DFT results

We ran PET-OMat-S (machine-learned potential) on L12 PtPd3 (space group Pm-3m) and found that its volume is 15.3 Å³/atom.

When GaMoNbSc (space group No. 99) (+1% biaxial strain in (110), no Poisson relaxation) is calculated with HISS, the calculated electronic band gap is 0.00 eV.

We ran rVV10 on AuNCO (space group No. 63) (in the unit cell of AgNCO) (remark: without LO-TO splitting) and found that its highest optical phonon frequency at Γ is 2123 1/cm.

When W$_{2}$SiC (space group No. 44) is calculated with HSE, the volume is 12.6 Å³/atom.

We ran GGA-PBEsol on MoFeMn$_{2}$O$_{6}$ (space group No. 146) (remark: doubtful) and found that its formation energy per atom is -1.56 eV atom⁻¹.

When NOCl (space group No. 14) (P = 4 GPa) is calculated with rVV10, the lowest zone-center optical phonon frequency (negative if imaginary) is 63.70 1/cm.

When GaAl2N3 (space group P-3m1) (+3.6% shear strain between [0001] and [1-100]) is calculated with HSE, the calculated electronic band gap is 3.97 eV. Experiment gives GaAl2N3 (alloy, P63mc) a band gap of 4.87 eV (film, optical transmittance and reflectance).

We ran PBEsol+D3(BJ) on ordered RbCl$_{0.25}$Br$_{0.75}$ (space group No. 221) (-1.2% strain applied along the [110] axis) and found that its volume is 36.9 Å³/atom.

When ordered K$_{0.5}$Li$_{0.5}$BeAs (space group No. 164) is calculated with PET-OMAD-S+D3(BJ) (machine-learned potential) (remark: doubtful: it relaxed to a cell whose proportions differ from the given one's by over 8%), the Hill shear modulus is 40.04 GPa, the isotropic Young's modulus in the Voigt–Reuss–Hill (VRH) scheme is 96.26 GPa, the C$_{11}$ is 139.0 GPa, the C$_{12}$ is 25.26 GPa, the C$_{13}$ is 22.34 GPa and the C$_{33}$ is 81.88 GPa.

We ran vdW-DF3-opt2 on ferroelectric orthorhombic HfO$_{2}$ (-3% strain applied along the [001] axis) and found that its volume is 10.9 Å³/atom. When unstrained HfO2 (P21/c) is measured, the volume is 11.53 Å³/atom (diffraction).

We ran LDA on Co$_{3}$Ge (space group No. 221) (remark: doubtful) and found that its volume is 10.5 Å³/atom.

When NbCsCl$_{6}$ (space group No. 148) (P = 8 GPa) is calculated with GAM, the static dielectric constant κ is 8.4.

When Pt (space group Fm-3m) (-0.5% biaxial strain in the (110) plane) is calculated with GFN1-xTB (tight binding), the E$_{strain}$ is -0.563 meV per atom and the average in-plane stress (tensile positive) is 0.792 GPa.

We ran r²SCAN on Al$_{2}$GaP$_{3}$ (space group No. 71) and found that its electronic density of states near the Fermi level (within about 0.2 eV) is 0.395 states/eV per atom.

When Na3VS2Se2 (space group Cmm2) is calculated with r2SCAN+D3(BJ)-ATM, the formation energy per atom is -1.09 eV atom⁻¹.

When AgPd$_{3}$Hf$_{2}$ (space group No. 99) ([001] axis strained by +1%, remaining dimensions unchanged) is calculated with PBEsol+SOC, the electronic density of states near the Fermi level (within about 0.2 eV) is 0.379 states/eV per atom.

When ZnAuCsTe$_{2}$ (space group No. 67) is calculated with vdW-DF-cx, the hole conductivity effective mass (directional harmonic mean) is 0.507 mₑ.

When HgBr (space group No. 139) is calculated with rev-vdW-DF2, the volume is 30.6 Å³/atom. As measured, it has a volume of 30.00 Å³/atom (diffraction).

When ordered Mg$_{0.25}$Cd$_{0.75}$Se$_{0.5}$Te$_{0.5}$ (space group No. 35) is calculated with HSE, the calculated minimum direct energy gap is 1.733 eV.

We ran rev-vdW-DF2 on As4Se3 (space group R-3m) (+0.75% uniaxial strain along [1-100]) and found that its volume is 22.8 Å³/atom.

When ordered Ta$_{0.2}$Nb$_{0.8}$ (space group No. 2) is calculated with optB88-vdW, the calculated electronic band gap is 0.00 eV.

When Sn2TiSe6 (space group C2/m) is calculated with r2SCAN+rVV10, the formation energy per atom is -0.68 eV atom⁻¹.

We ran GGA-PBEsol on Sr2Fe2OS2Cl2 (space group I4/mmm) and found that its lowest zone-center optical phonon frequency (negative if imaginary) is -49.99 1/cm.

When HgNa$_{2}$Te$_{2}$ (space group No. 11) is calculated with GGA-PBEsol, the volume is 27.6 Å³/atom.